DFT results

An Ag dopant on a Zn site in MgZnO2 (P-4m2, tetragonal) (1 of 8 replaced) was studied in LDA+U, where its net spin moment of the cell equals 1 μB and its largest spin moment on one atom equals 0.310 μB.
When the (110) surface of Cu (Fm-3m) is measured, the work function is 4.7 eV (fcc, (110) face). fcc copper(110) surface (thickness t = 18.9 Å) was studied in DFT-PBEsol, where its work function equals 4.4 eV.
A neutral Zn vacancy (site 2 of 2) in MgCd3Zn2Te6 (P3m1, trigonal) (36 atoms per supercell) was studied in DFT-PBEsol, where its mean outward shift of the defect site's first shell of neighbours equals -0.076 Å and its largest shift of a host atom equals 0.439 Å.
A Si dopant on a N site (next to 2 In and 4 Sc) in YSc2In2N5 (Immm, orthorhombic) (Si doping level: 10%) was studied in DFT-r2SCAN (remark: doubtful: the moment doesn't fit the electron count, so bands are partly filled on this k-mesh), where its net spin moment of the cell equals 0.750 μB and its largest spin moment on one atom equals 0.177 μB.
Cd3F2Cl4 (I4/mmm) was studied in HSE06@PBE, where its computed band gap equals 4.0 eV.
Within DFT-PBE, a neutral F interstitial defect in zinc telluride (ZnTe) (F-43m, cubic) (32 atoms per supercell) is found to have a largest shift of a host atom of 0.306 Å.
A two-dimensional crystal of HfSn2S6 (R-3, rhombohedral) (1-layer slab) was studied in HSE06@PBE, where its electron affinity equals 5.5 eV.
half-Heusler titanium nickel tin (F-43m, cubic) was studied in MACE-MPA-0+D3(BJ) (machine-learned potential), where its energy of formation equals -0.6 eV per atom.
Measurements on BaSrTi2O6 (alloy, Pm-3m) find a band gap of 3.46 eV (film, optical absorption edge). Within r2SCAN+rVV10, BaSrTi2O6 (R3m) is found to have a computed widest gap near the Fermi level of 2.520 eV and a computed gap between filled and empty levels of 2.520 eV.
Within HSE06@PBE, SrSbSe3 (R-3, rhombohedral) is found to have a computed smallest direct gap of 2.281 eV.
The (001) surface plane of calcium molybdate (CaMoO4) (I41/a, tetragonal) (thickness t = 5.5 Å) was studied in DFT-HSE06, where its ionization potential equals 8.4 eV.
Ca2Zn2S3Se(11-20) surface (P3m1, trigonal) (thickness t = 10.4 Å) was studied in DFT-r2SCAN, where its electron affinity equals 2.5 eV.
Experiment gives CdAl2O4 (Fd-3m) a formation enthalpy of -1917 kJ/mol (298 K, Kubaschewski's thermochemical tables). Within DFT-r2SCAN, spinel cadmium aluminate (Fd-3m, cubic) is found to have an energy of formation of -2.7 eV per atom.
TiMo(100) surface (Cmmm, orthorhombic) (thickness t = 11.1 Å) was studied in PBE+D2 (remark: doubtful), where its density of states at the Fermi level equals 1.321 states/eV per atom.
When Pd (Fm-3m) is measured, the volume is 14.71 Å³/atom (diffraction). Within DFT-r2SCAN, Pd (Fm-3m) is found to have a volume of 15 Å³ per atom.
A F dopant on an O site (site 1 of 4) in MgZn3O4 (P3m1, trigonal) (1 of 16 replaced) was studied in DFT-PBE, where its lattice constant a equals 3.313 Å, its lattice constant c equals 10.59 Å, its mean distance from the doped site to its 4 nearest neighbours equals 2.192 Å and its change in volume per atom equals 1.898 %.